Simulation summary

According to N12, MgZrZn (P4/nmm, no. 129) has a mean atomic volume of 19.1 Å³ per atom. According to DFT (r2SCAN), V$_3$Mo$_3$Al$_2$C$_4$ (P3m1, no. 156) has a mean atomic volume of 11.7 Å³ per atom. Experimentally, unstrained LuAuGe (P63mc) has a volume of 19.68 Å³/atom (diffraction). According to PET-OMAD-S (machine-learned potential), LuAuGe (P6$_3$mc, no. 186) (-2% strain applied along the [1$\bar{1}$00] axis) has a mean atomic volume of 19.4 Å³ per atom. At the PET-OMat-S (machine-learned potential) level, Y3PdZn2 (P4/mmm) shows a mean atomic volume of 22.4 Å³ per atom. At the DFT (r2SCAN) level, LuMoO4Cl (P-1) (-1% biaxial strain in the (001) plane) shows a mean atomic volume of 16.5 Å³ per atom. At the vdW-DF3-opt2 level, AsSI (C2/m) shows a mean atomic volume of 27.4 Å³ per atom. According to DFT (PBEsol), ZrNbMoIr (F$\bar{4}$3m, no. 216) has a mean atomic volume of 16.7 Å³ per atom. At the DFT (PBEsol) level, MgZn$_4$S$_4$Se (R3m, no. 160) shows a mean atomic volume of 20.4 Å³ per atom. At the DFT-LDA level, CdZn3SeTe3 (Amm2) shows a mean atomic volume of 26.7 Å³ per atom. According to r2SCAN+SOC, Ta5Ge (Cmmm) has a mean atomic volume of 17.5 Å³ per atom. According to SG4, PdAg7 (Fm-3m) has a mean atomic volume of 16.3 Å³ per atom. According to optB88-vdW, ZrTaRu$_2$ (P4/mmm, no. 123) has a mean atomic volume of 16.7 Å³ per atom. According to DFT (PBEsol), AuAg$_2$Zn (P4/mmm, no. 123) has a mean atomic volume of 16.0 Å³ per atom. At the rVV10 level, ZrSnSSe$_3$ (P3m1, no. 156) (2 GPa) shows a mean atomic volume of 24.6 Å³ per atom. At the AM05 level, TiNiGe (Pnma, no. 62) shows a mean atomic volume of 13.5 Å³ per atom. Experiment gives CaIr2B2 (Fddd) a volume of 14.59 Å³/atom (diffraction). According to DFT (PBEsol), CaIr2B2 (Fddd) has a mean atomic volume of 14.5 Å³ per atom.